DFT results

Formula, Space group, Case, experimental value, Functional, Remark, Theoretical band gap [eV]
Hf2SnSiO8, Cmm2, -, -, mBJ, -, 4.89
NbNi2Ga, Fm-3m, at the lattice parameters of VNi2Ga, "unstrained NbNi2Ga (Heusler, Fm-3m): band gap = 0 eV (a metal, no gap)", r2SCAN+SOC, -, 0.00
LaAuOS, Cmme, -, -, mBJ, -, 1.67
CdZn2Se3, P31m, -, -, DFT-HSE06, -, 2.00
TaRh2, Cmcm, under biaxial strain of -1.2% in the (010) plane, -, DFT-PBEsol, -, 0.00
MgCdZnTe3, Imm2, -, -, r2SCAN+SOC, -, 1.54
In4C2SSe, I-4, -, -, DFT-HSE06, -, 1.31
B3As2Sb, P3m1, -, -, SCAN, -, 0.90
Cd2MnS3, P63mc, -, -, DFT-HSE06, not the ground state, 1.93
NiTi, P21/m, uniaxial strain ∥ [100]: +1%, "unstrained NiTi (martensite, P21/m): band gap = 0 eV (metallic, no gap)", HISS, -, 0.00
Cs2Na2TiTe4, C222, -, -, DFT-HSE06, -, 2.25
V3Mo5, P4/mmm, -, -, DFT-HSE06, -, 0.00
HgInAlTe4, I-4, -, -, DD-RSH-CAM, -, 1.65
rutile SnO2, P42/mnm, under biaxial strain of +3.6% in the (110) plane, unstrained SnO2 (P42/mnm): band gap = 3.5 eV (approximate), DFT-HSE06, -, 2.09
Sr2Ca2Pb2P2BiSb, Cm, -, -, DFT-HSE06, -, 0.58
TaAu2, I4/mmm, -, -, DFT-HSE06, -, 0.00
wurtzite CdSe, P63mc, -1.5% biaxial strain in the (11-20) plane, unstrained CdSe (P63mc): band gap = 1.74 eV (300 K), DD-RSH-CAM, -, 1.73
Ga2AsN, Cm, -, -, DFT-HSE06, -, 1.28
PtIn, P63/mmc, -, -, DFT-PBEsol, -, 0.00
β-Si3N4, -, under biaxial strain of +1% in the (0001) plane, unstrained Si3N4 (amorphous): band gap = 5.0 eV (298 K), DFT-HSE06, -, 5.93
Hf2ZrRh, P4/mmm, uniaxial strain ∥ [110]: +1.6%, -, HSEsol+SOC, -, 0.00
Cu2AlGaTe4, I-4, -, "Cu2AlGaTe4 (alloy, I-42d): band gap = 1.65 eV (film, optical absorption)", DFT-HSE06, -, 1.57
LaAu2Si2, I4/mmm, -, -, HISS+SOC, -, 0.00
HfPtGa, P63/mmc, -, -, optB88-vdW, -, 0.00